DFT results

Compound & Space group & System & Theory & Remark & Result & expt. \\
\hline
Cs$_{2}$Li$_{2}$TiO$_{4}$ & P$\bar{1}$, #2 & temperature: 300 & r2SCAN meta-GGA & - & maximum directional lattice thermal conductivity at 300 K from the Boltzmann transport equation with r2SCAN 1.18 W/(m K); directionally averaged lattice thermal conductivity κ$_{l}$ at 300 K for a monoisotopic composition (Peierls–Boltzmann equation, r2SCAN) 1.03 W/(m K); fractional four-phonon contribution to the inverse lifetime of heat-carrying phonons at 300 K from Boltzmann transport theory at the r2SCAN level 14.0 %; phonon mean free path at which the normalized cumulative κ$_{L}$ reaches 0.5 (BTE with r2SCAN, T = 300 K) 13.7 nm; phononic thermal conductivity κ$_{ph}$ parallel to the crystallographic a axis at 300 K from the BTE at the r2SCAN level 1.16 W/(m K); component of the lattice thermal conductivity tensor along b at 300 K (DFT-r2SCAN, BTE) 1.12 W/(m K) & - \\
MgAl$_{2}$Te$_{4}$ & I$\bar{4}$, #82 & - & HSEsol & - & calculated electronic band gap 2.9 eV & - \\
Ni$_{3}$O$_{4}$ & Cmmm, #65 & - & r2SCAN+U & - & phonon mean free path at 50% cumulative lattice thermal conductivity at 300 K (BTE, r2SCAN+U) 59.2 nm; r2SCAN+U BTE 4ph share of heat-carrying phonon scattering at T = 300 K 3.5 %; gain in phonon thermal conductivity at 300 K with a single isotope per element (r2SCAN with a Hubbard U) 4.0 % & - \\
Ag$_{6}$ZnSi & P$\bar{6}$m2, #187 & - & r2SCAN meta-GGA & - & mass per unit volume 9.30 g/cm³; E$_{hull}$ (compound itself excluded from the hull) 120 meV atom⁻¹; cohesive energy of the solid 2.81 eV per atom; DOS(E$_{F}$) 0.30 per eV per atom & - \\
Na3Li3Sb2F12 & Ia-3d & (100) surface & r2SCAN+rVV10 & perhaps lowered by a distortion & E$_{surf}$ 0.2 J/m^2 & - \\
AlBO3 & P21/c & gap: HSE06, wavelength: 455, thickness: 500 & r2SCAN with independent particles and HSE06's gap, at long wavelengths & - & index of refraction n(λ → ∞) at the independent-particle level 1.70; Δn(ω→0) in the IPA 0.023 & - \\
B2 PdCu & Pm-3m & (110) surface & r2SCAN meta-GGA & - & electron work function 5.0 eV & - \\
NaAu$_{2}$Tl(10$\bar{1}$0) surface & P6$_{3}$/mmc, #194 & - & r2SCAN meta-GGA & perhaps lowered by a distortion & E$_{surf}$ 0.4 J/m^2 & - \\
NH4In8(PH4)I10 & Pm & - & DD-RSH-CAM with spin-orbit coupling & - & calculated electronic band gap 1.9 eV & - \\
AuCd$_{2}$Zn & Fm$\bar{3}$m, #225 & - & r2SCAN meta-GGA & - & magnetic moment per atom 0.0 μB/atom & - \\
InAlP$_{2}$ & Pna2$_{1}$, #33 & - & HSEsol & - & calculated electronic band gap 2.4 eV & Al0.5In0.5P (alloy, F-43m): smallest direct gap 2.69 eV (film, 5 K) \\
NbRe$_{2}$B & Cmcm, #63 & - & r2SCAN meta-GGA & - & formation energy -0.4 eV per atom & - \\